| formula | symmetry | case | lab value | functional | work function [eV] |
|---|---|---|---|---|---|
| Sr2CuO3 | Immm | (001) surface, 6.4 Å film | - | DFT (PBE) | 2.22 |
| Ga | Cmce | (0 1 0) surface plane, 7.6-Å-thick slab | Ga (Cmce): work function 4.2 eV | DFT-LDA | 4.50 |